Mg8Al15OsO32 (R-3m) was studied in DFT-r2SCAN, where its formation energy equals -3.12 eV atom⁻¹.

monoclinic Bi16 Cd1 Ni7 O48 (C2/m) was studied in r2SCAN+U, where its calculated band-gap energy equals 0.00 eV.

Zr2ZnAl3 (R-3m) was studied in DFT-r2SCAN, where its formation energy equals -0.58 eV atom⁻¹.

Within r2SCAN+D4, rhombohedral C1 Th2 (R3̄m) is found to have a formation energy of -0.27 eV atom⁻¹.

Within DFT-r2SCAN, orthorhombic B6 Fe2 Sm1 (Immm) is found to have an atomic volume of 9.1 Å^3/atom.

triclinic Al3 Fe4 Si1 (P1̄) was studied in DFT-r2SCAN, where its theoretical density equals 5.23 g/cm3, its energy above the convex hull of competing phases equals 154 meV atom⁻¹, its cohesive energy equals 4.37 eV atom⁻¹ and its DOS at the Fermi level equals 0.39 per eV per atom.

Within DFT-r2SCAN, orthorhombic Mg1 N1 Zr3(010) (Cmcm) is found to have a specific surface energy of 1.26 J/m^2.

Within DFT-r2SCAN, hexagonal Cu1 Pb1 Y1 (P6₃mc) is found to have a theoretical density of 8.89 g/cm3, an energy above the convex hull of competing phases of 21 meV atom⁻¹, a cohesive energy of 4.12 eV atom⁻¹ and a DOS at the Fermi level of 0.12 per eV per atom.

Within r2SCAN+U, monoclinic Cu1 La3 O6 (P2/m) is found to have a calculated E_g (direct) of 1.40 eV.

Within DFT-r2SCAN, triclinic Li3 Mn1 Nb4 O12 (P1) is found to have an incompressibility of 138 GPa.

Within r2SCAN+rVV10, orthorhombic B31 Ge1 N32 (Imm2) is found to have an atomic volume of 8.9 Å^3/atom.

Within an estimate of Ce³⁺'s light (r2SCAN+U ΔSCF and a learned potential's force constants, scaled to measurement), rhombohedral Na1 O6 Sr3 Ta1 (R3̄c) is found to have an estimated photon energy of 5d → 4f emission from trivalent cerium of 2.67 eV.

triclinic La₂W₂O₉(100) was studied in the study of adsorption in HSE06 (starting from r2SCAN's structures), where its HSE06 adsorption energy of OH equals 2.46 eV.

monoclinic C6 F4 O2 (P2₁/c) was studied in r2SCAN+rVV10, where its theoretical density equals 2.17 g/cm3, its energy above the convex hull of competing phases equals 407 meV atom⁻¹ and its cohesive energy equals 5.41 eV atom⁻¹.

orthorhombic Hf5 Sc5 Si6 (Amm2) was studied in DFT-r2SCAN (remark: 46% if the elements aren't told apart), where its area fraction of the dominant facet family in the Wulff shape equals 31 %.

Within DFT-r2SCAN, In7AlAs8 (F-43m) is found to have a magnetic moment of 0.00 μ_B/atom.

rhombohedral Ba1 In1 (R3̄m) was studied in r2SCAN+rVV10, where its atomic volume equals 45.1 Å^3/atom.

Within DFT-PBEsol, orthorhombic As1 Se4 Th5 (Immm) is found to have an atomic volume of 25.5 Å^3/atom.

Within DFT-HSE06, trigonal K1 O8 Sc1 Si2 Sr2 (P3̄m1) is found to have a calculated band-gap energy of 6.17 eV.

trigonal C1 Ca1 O3 (P321) was studied in DFT-r2SCAN, where its formation energy equals -2.42 eV atom⁻¹. In the lab, C1 Ca1 O3 (limestone (calcite), R-3c) shows a formation enthalpy of -1206.9 kJ/mol, or -2.5017 eV/atom (298.15 K).

rhombohedral La2 N1(101̄7) (R3̄m) was studied in DFT-PBEsol, where its specific surface energy equals 0.73 J/m^2.

hexagonal Si2 Y1(112̄0) (P6/mmm) was studied in DFT-r2SCAN, where its specific surface energy equals 0.64 J/m^2.

tetragonal Ga1 Mn4 Ni15 (P4/mmm) was studied in DFT-r2SCAN, where its theoretical density equals 8.71 g/cm3, its energy above the convex hull of competing phases equals 1 meV atom⁻¹, its cohesive energy equals 4.49 eV atom⁻¹ and its DOS at the Fermi level equals 0.46 per eV per atom.

triclinic Ga5 Ge1 Sb3 Te1 (P1) was studied in r2SCAN+rVV10, where its modulus of rigidity equals 34 GPa and its E-modulus equals 85 GPa.

A Na-for-Sr substitution in Ruddlesden–Popper Sr₄Ti₃O₁₀ was studied in r2SCAN, against HSE06's band edges, where its donor level below the CBM equals 2.78 eV, its ionisation energy of the defect's deepest level with respect to the closer band edge equals 0.58 eV and its acceptor transition level of the dopant relative to the valence-band maximum equals 0.58 eV.

hexagonal Nb4 S8 V1 (P6₃/mmc) was studied in DFT-r2SCAN (remark: the magnetic order is undecided), where its magnetic moment equals 0.14 μ_B/atom.

tetragonal Au5 Cu2 In1 (P4/mmm) was studied in DFT-r2SCAN, where its formation energy equals -0.09 eV atom⁻¹.

Sc5S7 (C2/m) was studied in DFT-r2SCAN, where its elongation of the equilibrium crystal shape equals 1.01, its flatness of the equilibrium crystal habit equals 1.233, its area fraction of the dominant facet family in the Wulff shape equals 42 %, its mean surface energy of the equilibrium morphology equals 0.63 J/m^2, its formation energy at a particle size of 5 nm equals -2.054 eV atom⁻¹ and its sphericity of the equilibrium crystal shape equals 0.88.

Within DFT-r2SCAN, the (201) surface of SrMg3Ga2 (C2/m) is found to have a specific surface energy of 0.75 J/m^2.

Within DFT-r2SCAN, interstitial C in rutile TiO₂ is found to have a change in cell volume induced by one extra carbon atom of 15.4 Å3 and a net spin moment change of the simulation cell after inserting one carbon atom of 1.38 Bohr magnetons.

Within r2SCAN+rVV10, matlockite-type NdOCl is found to have an atomic volume of 18.3 Å^3/atom. In experiments on it, the volume is 18.25 Å³/atom (diffraction).

monoclinic ordered AgAlTe₀.₅S₁.₅(101) (C2) was studied in DFT-r2SCAN (remark: on (101), nearest to Al and S), where its E_a(H₂* dissociation, r2SCAN) equals 0.54 eV, its E_a(H₂(g) dissociative adsorption, r2SCAN) equals 0.455 eV and its H₂ dissociation TS energy (r2SCAN) equals 0.45 eV.